DFT results

[DFT-PBEsol] Mg2SnS2Te (P3m1): harmonic average of the effective mass of holes over crystal directions = 0.466 m0
[DFT-PBEsol] YPd₅Al₂ (I4/mmm, #139): D_calc = 9.095 g/cc, average nearest-neighbor distance ⟨dNN⟩ = 2.634 Å, a = 4.085 Å, c = 14.77 Å, mean bond length between the Y site and its 12 nearest neighbours = 2.927 Å; vs lab value: a = 4.121, c = 14.822 Å (tetragonal ZrNi2Al5-type, powder, X-ray diffraction)
[r2SCAN+D3(BJ)] NbS₂ (R3̄m, #166), +4.5% uniaxial strain along [1-100]: a = 3.476 Å, c = 18.00 Å, D_calc = 4.271 g/cc, average nearest-neighbor distance ⟨dNN⟩ = 2.477 Å, smallest first-neighbour distance of sulfur = 2.477 Å, longest S bond length in the first coordination shell = 2.500 Å; vs lab value: unstrained NbS2 (phase not stated): density 4.4 g/cm³
[DFT-PBEsol] ScAgZn₄ (P6₃mc, #186): cell volume per atom = 15.4 Å³/atom
[HSE06+D3] In₅Ga₃Te₄Se₄ (P3m1, #156): a = 4.067 Å, D_calc = 5.413 g/cc, average nearest-neighbor distance ⟨dNN⟩ = 2.654 Å, smallest first-neighbour distance of gallium = 2.560 Å, longest Ga bond length in the first coordination shell = 2.665 Å
[HSE06@PBE] CaZnO₂ (Pmmn, #59), +1.2% biaxial strain in the (001) plane: calculated Eg (direct) = 4.495 eV
[DFT-PBEsol] SrNiO3 (P63mc): lowest optical phonon frequency at Γ (imaginary shown as negative) = 83.65 cm^-1, average high-frequency dielectric constant = 6.677, directionally averaged long-wavelength refractive index = 2.584
[DD-RSH-CAM] KYbO₂ (R3̄m, #166), on the lattice of RbYbO2 (remark: 4f levels left out): calculated Eg (direct) = 6.566 eV
[DFT (LDA)] RhSn₂ (Fm3̄m, #225) (remark: doubtful: it includes the strain energy of another functional's geometry): heat of formation = -0.40 eV atom⁻¹
[optPBE-vdW] WMo₂ (P1̄, #2), at 5 GPa: D(E) averaged from about 0.2 eV below to about 0.2 eV above EF = 0.592 states/eV per atom
[DFT-PBEsol] SrCd₂As₂ (P3̄m1, #164), +1.6% uniaxial strain along [0001]: strain energy Es = 1.232 meV per atom, axial stress under uniaxial loading (tensile positive) = 1.141 GPa
[DFT-PBEsol] TaP (Cmcm, #63), +2% biaxial strain in the (001) plane, other dimensions held: D(E) averaged from about 0.2 eV below to about 0.2 eV above EF = 0.474 states/eV per atom, average electron speed at the Fermi level = 4.930 10⁵ m/s, strain energy Es = 16.13 meV per atom, average in-plane stress (tensile positive) = 8.207 GPa
[DFT-PBEsol] CaSc₂In₄ (I4/mmm, #139): elastic stiffness c33 = 83.14 GPa, elastic stiffness c44 = 33.61 GPa, Hill-averaged Poisson ratio = 0.263, longitudinal acoustic velocity (polycrystalline average) = 4.240 km/s, speed of sound (shear waves, polycrystal) = 2.405 km/s, θD from elastic constants = 275.9 K
[DFT (LDA)] SrSnS₃ (Pm3̄m, #221), at 12 GPa: cell volume per atom = 21.2 Å³/atom
[PBEsol+SOC] MgPd5Sn (P4/mmm): D(E) averaged from about 0.2 eV below to about 0.2 eV above EF = 0.611 states/eV per atom
[DFT-r2SCAN] Sn₃Se₄ (C2/m, #12): cell volume per atom = 28.0 Å³/atom
[DFT (LDA)] AuCu3-type UAl₃, +2.25% uniaxial strain along [001] (remark: not the ground state): D(E) averaged from about 0.2 eV below to about 0.2 eV above EF = 1.565 states/eV per atom, electron spin polarization in an energy window around EF = 34.02 %, maximum site-projected spin moment = 1.668 μB, strain energy Es = 4.101 meV per atom, axial stress under uniaxial loading (tensile positive) = 3.268 GPa
[WC] GaAlPAs (P3m1), -1.5% biaxial strain in the (0001) plane: CBM effective mass = 0.25 m0
[MACE-MPA-0 (machine-learned potential)] CoPtPd₅ (R3m, #160): lowest optical phonon frequency at Γ (imaginary shown as negative) = 37.14 cm^-1
[DFT-r2SCAN] Sr₃PtIn₃Sn₂ (P6̄2m, #189): calculated band-gap energy = 0.00 eV
[DFT-r2SCAN] TiNi4Al3 (I4/mmm): D(E) averaged from about 0.2 eV below to about 0.2 eV above EF = 0.401 states/eV per atom
[r2SCAN+rVV10] Y₃PdZn₂ (P4/mmm, #123) (remark: doubtful: it includes the strain energy of another functional's geometry): heat of formation = -0.58 eV atom⁻¹
[PET-OMat-S (machine-learned potential)] Co₂Pt₅Ir₃Si₅ (R3m, #160): cell volume per atom = 15.9 Å³/atom
[DFT-HSE06] RbKOsO2F4 (Cm): a = 10.06 Å, cell length b = 6.111 Å, c = 4.820 Å, D_calc = 4.743 g/cc, average nearest-neighbor distance ⟨dNN⟩ = 2.115 Å, ∠(a, c) of the conventional cell = 92.22 degrees
[OFR2] epsilon-Ti2N (P42/mnm), -4.5% uniaxial strain along [001], other dimensions held: D(E) averaged from about 0.2 eV below to about 0.2 eV above EF = 0.451 states/eV per atom, strain energy Es = 38.99 meV per atom, axial stress under uniaxial loading (tensile positive) = -23.96 GPa
[DFT-PBEsol] spinel MgNi₂O₄: heat of formation = -1.34 eV atom⁻¹
[rev-vdW-DF2] PbBi₂Te₂Se₂ (P2/m, #10), -3% uniaxial strain along [100]: cell volume per atom = 31.7 Å³/atom
[WC] Hf2SnGeO8 (Pmmm) (remark: doubtful: it includes the strain energy of another functional's geometry): total energy with respect to the Immm-ordered phase = 13.31 meV per atom
[DD-RSH-CAM] CsAuHgS2 (Cmme): calculated band-gap energy = 2.98 eV
[HSE06+D3] C₆H₁₄S₅ (C2, #5), at 3 GPa: CBM effective mass = 1.00 m0
[SCAN] Ti₃Co₃Ge₂Si (P6̄2m, #189), -3% uniaxial strain along [11-20]: magnetic moment = 0.12 μ_B/atom
[PET-OMat-S (machine-learned potential)] Pb₂CdSnTe₄ (R3m, #160) (remark: without LO-TO splitting): highest-frequency Γ mode without LO–TO splitting = 129 cm^-1